r²SCAN gives a substitutional antimony impurity at the mercury site (SbHg) (site 1 of 4) in CdHg4Zn3Te8 (Cm) (1 out of 12) a lattice parameter a of 7.814 Å, a unit cell dimension b of 4.505 Å, a lattice constant c of 29.91 Å, a mean dopant-site bond length (CN = 4) of 2.960 Å and a change in cell volume per atom of 0.250 %. r²SCAN gives D022 TaPd3 (I4/mmm) a lattice parameter a of 3.895 Å and a lattice constant c of 8.005 Å. When TaPd3 (I4/mmm) is measured, a = 3.89 Å (TiAl3 type (DO22)). r²SCAN gives Cr substituting for Zr in cubic BaZrO3 (Pm-3m) (1 in 8) a lattice parameter a of 4.172 Å, a mean dopant-site bond length (CN = 6) of 1.993 Å and a change in cell volume per atom of -2.373 %. r²SCAN predicts that a substitutional lutetium impurity at the lanthanum site (LuLa) in La3ZnAlS7 (P63) (1 out of 12) has a lattice parameter a of 10.20 Å, a lattice constant c of 6.166 Å, a mean dopant-site bond length (CN = 10) of 3.063 Å and a change in cell volume per atom of -0.916 %. HSE06 gives Ruddlesden-Popper K3Ni2F7 (remark: not the ground state) a lattice parameter a of 4.041 Å and a lattice constant c of 21.18 Å. Experimentally, K3Ni2F7 (I4/mmm) has a = 4.015, c = 21.073 Å (Sr3Ti2O7 type). r²SCAN predicts that Pb substituting for Pt in Ru3PtPd2Si3 (Pm) (1 in 4) has a lattice parameter a of 6.167 Å, a unit cell dimension b of 3.736 Å, a lattice constant c of 6.137 Å, a mean dopant-site bond length (CN = 12) of 2.860 Å and a change in cell volume per atom of 2.849 %. HSE06 gives orthorhombic lanthanum gallate (Pnma) a lattice parameter a of 5.507 Å, a unit cell dimension b of 7.782 Å and a lattice constant c of 5.504 Å. In experiments on it, a = 3.875 Å (perovskite, on the paper's own axes). r²SCAN gives quartz (silicon dioxide) (P3221) a lattice parameter a of 4.921 Å and a lattice constant c of 5.416 Å. In experiments on it, a = 4.913, c = 5.405 Å (low quartz (α quartz)). r²SCAN predicts that Ir substituting for Ag in Ag2CO3 (P21/m) (6.25% Ir) has a lattice parameter a of 3.189 Å, a unit cell dimension b of 9.666 Å, a lattice constant c of 4.937 Å, a mean dopant-site bond length (CN = 3) of 2.078 Å and a change in cell volume per atom of 0.681 %. r²SCAN gives a substitutional arsenic impurity at the tellurium site (AsTe) in mercuric telluride (HgTe) (F-43m) (x_As = 12.5%) a lattice parameter a of 6.498 Å, a mean dopant-site bond length (CN = 4) of 2.579 Å and a change in cell volume per atom of -3.379 %. r²SCAN predicts that β-hafnium molybdate has a lattice parameter a of 11.45 Å, a unit cell dimension b of 7.881 Å and a lattice constant c of 7.444 Å. Experimentally, it has a = 11.414, b = 7.91, c = 7.439 Å (powder X-ray diffraction, on the paper's own axes). r²SCAN predicts that a substitutional cadmium impurity at the aluminum site (CdAl) (9-fold site) in Ti6Rh7Al16 (Fm-3m) (1 out of 16) has a lattice parameter a of 12.11 Å, a mean dopant-site bond length (CN = 9) of 2.733 Å and a change in cell volume per atom of 1.569 %. r²SCAN predicts that Y2GaTe (R-3m) has a lattice parameter a of 4.116 Å and a lattice constant c of 22.59 Å. HSE06 gives Ca3HfZr2N6 (C2/m) a lattice parameter a of 14.67 Å, a unit cell dimension b of 3.293 Å, a lattice constant c of 6.758 Å, a mass per unit volume of 5.963 g/cm3, a ⟨dNN⟩ of 2.301 Å and a lattice angle β of the conventional cell of 105.4 deg. r²SCAN gives a substitutional silver impurity at the tungsten site (AgW) in monoclinic tungsten diphosphide (x_Ag = 10%) a lattice parameter a of 8.544 Å, a unit cell dimension b of 3.254 Å, a lattice constant c of 7.435 Å, a mean dopant-site bond length (CN = 11) of 2.826 Å and a change in cell volume per atom of 2.429 %. r²SCAN gives Zn3MoN4 (Pmn21) a lattice parameter a of 6.499 Å, a unit cell dimension b of 5.622 Å and a lattice constant c of 5.296 Å. As measured, Zn3MoN4 (Pmn21) has a = 6.549, b = 5.673, c = 5.311 Å (295 K, diffraction, on the paper's own axes).